Computed values

A15 Mo3Pt (Pm-3n) | LAK | density of states within about 0.4 eV of the Fermi level: 0.921 states/eV per atom
rhombohedral Ca<sub>4</sub>Zn<sub>2</sub>Al (R-3m) | PET-OMat-S (machine-learned potential) | formation energy: -0.2 eV/atom
AlB2-type WB<sub>2</sub> | rSCAN (remark: doubtful: it includes the strain energy of another functional's geometry) | formation energy: -0.1 eV/atom
monoclinic Mg<sub>2</sub>Cd<sub>2</sub>Hg<sub>2</sub>S<sub>4</sub>TeSe (Cm), 1 + 1 superlattice | HSE | calculated band gap: 1.6 eV
LaTaO4 (P2/c) | SevenNet-0 (machine-learned potential) | volume: 14 Å³/atom [experiment: LaTaO4 (Cmc21): volume 13.61 Å³/atom (diffraction)]
orthorhombic ordered NbSe<sub>0.5</sub>S<sub>0.5</sub> (Pmm2), 2 + 2 superlattice | r²SCAN | formation energy: -0.9 eV/atom
cubic Ni<sub>8</sub>N (Fm-3m) | SOGGA (remark: doubtful: it includes the strain energy of another functional's geometry) | formation energy: 0.0 eV/atom
orthorhombic BaPt<sub>2</sub>CuAgAu (Pma2), 2 + 2 superlattice | r²SCAN | mean distance from Ag to its 8 nearest neighbours: 2.819 Å